Computed values

Task: estimate the PBEsol result for ordered Hf0.75Ti0.25B in Cmmm, orthorhombic (under 6 GPa).
Answer: volume 13 Å³/atom

Q: What does r²SCAN give for bcc In (starting from the I4/mmm structure)?
A: The volume is 26 Å³/atom.
As measured, In (I4/mmm) has a volume of 26.02 Å³/atom (diffraction).

Q: What does PET-OMat-S+D3(BJ) (machine-learned potential) give for Y2Zr2O7 in Fd-3m (-2.4% biaxial strain in the (001) plane)?
A: The volume is 13 Å³/atom.

Q: What does PET-OMAD-S (machine-learned potential) give for Na4SnS4 (sodium tin sulfide) in P-42_1c, tetragonal (-2% axial strain in the [110] direction)?
A: The volume is 23 Å³/atom.

Task: estimate the PBE+U result for LaMn4Co3O12 in Im-3.
Answer: volume 11 Å³/atom

Task: estimate the MACE-MPA-0 (machine-learned potential) result for cinnabar-type HgTe.
Answer: volume 33 Å³/atom
In the lab, HgTe (F-43m) shows a volume of 33.70 Å³/atom (diffraction).

Q: What does r²SCAN give for Ge7Se6Te in C2/m (at 1.5 GPa)?
A: The volume is 22 Å³/atom.

Task: estimate the PET-OMat-S (machine-learned potential) result for InGa2Al3N6 in Cm (-1.2% biaxial strain in the (010) plane).
Answer: volume 12 Å³/atom

Task: estimate the TPSS result for In3NPAs in Cm, monoclinic.
Answer: volume 23 Å³/atom

Q: What does PET-OMat-S (machine-learned potential) give for Fe6TeSe5 in R3, rhombohedral (remark: doubtful: it relaxed to a cell whose proportions differ from the given one's by over 8%)?
A: The volume is 16 Å³/atom.

Q: What does PBEsol give for Mg5Sn2O7 (magnesium tin oxide) in C2/m, monoclinic?
A: The volume is 12 Å³/atom.

Q: What does SCAN give for rock-salt YN?
A: The volume is 15 Å³/atom.
In experiments on it, the volume is 14.50 Å³/atom (diffraction).

Task: estimate the MACE-MPA-0 (machine-learned potential) result for ordered Hf0.25Zr0.5Ti0.25O2 in Pm, monoclinic (-1% (010) biaxial strain).
Answer: volume 12 Å³/atom

Q: What does PBEsol give for SiTi in Fm-3m, cubic (-1.5% (001) biaxial strain)?
A: The volume is 16 Å³/atom.

Q: What does MACE-MPA-0 (machine-learned potential) give for Mg3MnTe4 (magnesium manganese telluride) in P-4m2, tetragonal?
A: The volume is 34 Å³/atom.

Task: estimate the PET-OMat-S (machine-learned potential) result for the Ta-Mn-Ru-Al compound TaMnRuAl in F-43m, cubic (-1.5% (001) biaxial strain).
Answer: volume 14 Å³/atom

Task: estimate the PBEsol result for Li2BiAsF12 in P-1, triclinic.
Answer: volume 13 Å³/atom

Q: What does PET-MAD-S 1.6+D3(BJ) (machine-learned potential) give for W2SSe3 in P3m1 (-0.75% biaxial strain in the (0001) plane)?
A: The volume is 20 Å³/atom.

Task: estimate the MACE-MPA-0 (machine-learned potential) result for Ti2CN in Cmmm, orthorhombic.
Answer: volume 10 Å³/atom

Q: What does MACE-MPA-0 (machine-learned potential) give for CdV2O6 in Fm-3m (at 5 GPa)?
A: The volume is 12 Å³/atom.
Experiment gives CdV2O6 (C2/m) at ambient pressure a volume of 12.01 Å³/atom (diffraction).

Task: estimate the PET-OMat-S (machine-learned potential) result for ordered Ta0.25Nb0.75As0.5P0.5 in Cm, monoclinic.
Answer: volume 17 Å³/atom

Task: estimate the PET-MAD-S 1.6 (machine-learned potential) result for ordered Sc0.5In0.5N in R-3m, rhombohedral (+1.5% axial strain in the [0001] direction).
Answer: volume 12 Å³/atom

Task: estimate the PET-OMAD-S (machine-learned potential) result for SnSiGe2 in I-42d (-1.5% biaxial strain in the (001) plane).
Answer: volume 24 Å³/atom

Task: estimate the PBE result for honeycomb Na2IrO3 (-1.5% (001) biaxial strain).
Answer: volume 12 Å³/atom